Computed values

formula	space group	system	functional	remark	result	expt.
MgZrPdCu	F-43m	-	HSEsol+SOC	-	calculated band gap 0.00 eV	-
bismuth oxysulfide (Bi2O2S)	#58	-	r²SCAN	-	lattice constant a 3.922 Å; lattice constant b 11.96 Å; lattice constant c 3.849 Å; density 8.864 g/cm³; mean distance to the nearest neighbour 2.368 Å; shortest distance from S to its first shell of neighbours 3.001 Å	a = 3.874 Å (X-ray diffraction, on the paper's own axes)
AgCuGa2Te3S	#8	biaxially strained by -1.5% in the (001) plane	PBEsol	-	volume 25.5 Å³ per atom	-
InNiF6	R-3	+3% uniaxial strain along [0001]	HSE06	doubtful: the run may have ended in a false, metastable or unconverged electronic or spin state	calculated band gap 1.95 eV	-